Within r2SCAN+D3(BJ), NaLiCa2AsP (Pmm2) ((1+1) SL) is found to have an average volume per atom of 24.6 Å³ per atom. the lithium copper scandium sulfide LiCuSc2S4 (I-42m) was studied in GGA-PBEsol, where its average volume per atom equals 21.2 Å³ per atom. Within GGA-PBEsol, the iron tantalum fluoride FeTaF6 (Fm-3m) (uniaxial strain ∥ [001]: +1%) is found to have an average volume per atom of 16.3 Å³ per atom. Within r²SCAN, CaMg2Cd3 intermetallic (P4/mmm) is found to have an average volume per atom of 23.0 Å³ per atom. the sodium silver selenide NaAgSe (F-43m) was studied in B3PW91, where its average volume per atom equals 23.5 Å³ per atom. Ti4NiPd intermetallic (P4/mmm) was studied in mBEEF, where its average volume per atom equals 15.1 Å³ per atom. KNa4CuO2Se (P4/mmm) (uniaxial strain ∥ [001]: -3%) was studied in LDA, where its average volume per atom equals 19.2 Å³ per atom. the silver tin hydride Ag2SnH6 (P-3m1) was studied in MACE-MPA-0 (machine-learned potential), where its average volume per atom equals 14.4 Å³ per atom. Within r²SCAN, Ra3Sr3Se2O4 (P-1) is found to have an average volume per atom of 27.5 Å³ per atom. Within HISS, YNi3Au2 (P6/mmm) is found to have an average volume per atom of 15.9 Å³ per atom. Within rVV10, rocksalt PbSe (under 2 GPa) is found to have an average volume per atom of 29.4 Å³ per atom. In experiments on PbSe (Fm-3m) at ambient pressure, the volume is 28.67 Å³/atom (298 K, diffraction). FeIr2Cd3 intermetallic (P4/mmm) was studied in HISS (remark: not the ground state), where its average volume per atom equals 16.6 Å³ per atom. the thallium palladium mercury chloride Tl2PdHgCl6 (C2/m) was studied in r²SCAN, where its average volume per atom equals 29.0 Å³ per atom. Within r2SCAN+SOC, the molybdenum oxide MoO3 (P63) (+2.4% equibiaxial strain in (10-10)) is found to have an average volume per atom of 12.7 Å³ per atom. Experiment gives unstrained MoO3 (Pnma) a volume of 12.69 Å³/atom (diffraction). TaNb3Au6 (Amm2) was studied in GGA-PBEsol, where its average volume per atom equals 17.0 Å³ per atom. the potassium barium gallium oxide KBaGaO3 (C2/m) was studied in HSE, where its average volume per atom equals 19.5 Å³ per atom. Fr2CuAgO4 (Amm2) was studied in r²SCAN, where its average volume per atom equals 24.3 Å³ per atom. the yttrium manganese zinc carbide Y2MnZnC (P4/mmm) was studied in GAM (remark: doubtful), where its average volume per atom equals 19.8 Å³ per atom. the strontium gallium silicide SrGa3Si (I4mm) was studied in HISS, where its average volume per atom equals 20.6 Å³ per atom. the cadmium mercury telluride CdHg3Te4 (R3m) (under 1.5 GPa) was studied in HSE, where its average volume per atom equals 34.1 Å³ per atom. Within r2SCAN+SOC, the sodium mercury iodide NaHgI3 (C2/m) is found to have an average volume per atom of 40.5 Å³ per atom. Within r2SCAN+D3(BJ)-ATM, Li4IClBr2 (I-4) is found to have an average volume per atom of 25.0 Å³ per atom. Within r2SCAN+SOC, the silver gold sulfide AgAuS2 (C2/m) is found to have an average volume per atom of 21.2 Å³ per atom. Within WC, RbScSe2 (R-3m) is found to have an average volume per atom of 26.7 Å³ per atom. Within GGA-PBEsol, tetragonal SrC2 (-1.5% equibiaxial strain in (001)) is found to have an average volume per atom of 17.9 Å³ per atom. In the lab, unstrained SrC2 (I4/mmm) shows a volume of 19.09 Å³/atom (diffraction). Within GFN1-xTB (tight binding), the indium aluminum phosphide InAl3P4 (P3m1) is found to have an average volume per atom of 22.7 Å³ per atom. the sodium rubidium telluride NaRbTe (F-43m) was studied in GGA-PBEsol, where its average volume per atom equals 41.7 Å³ per atom. Within LDA, Rb2LiBi intermetallic (Cmcm) (-2% equibiaxial strain in (001)) is found to have an average volume per atom of 36.7 Å³ per atom. SrCdO2 (P3121) was studied in r2SCAN+rVV10, where its average volume per atom equals 17.7 Å³ per atom. Within r2SCAN+D3(BJ), NbRh intermetallic (Cmmm) is found to have an average volume per atom of 15.5 Å³ per atom. In experiments on NbRh (P4/mmm), the volume is 15.38 Å³/atom (diffraction). Rb2LuSbTe4 (P2/m) was studied in r²SCAN, where its average volume per atom equals 37.1 Å³ per atom. MgYAl4 (Immm) was studied in GGA-PBEsol, where its average volume per atom equals 19.5 Å³ per atom.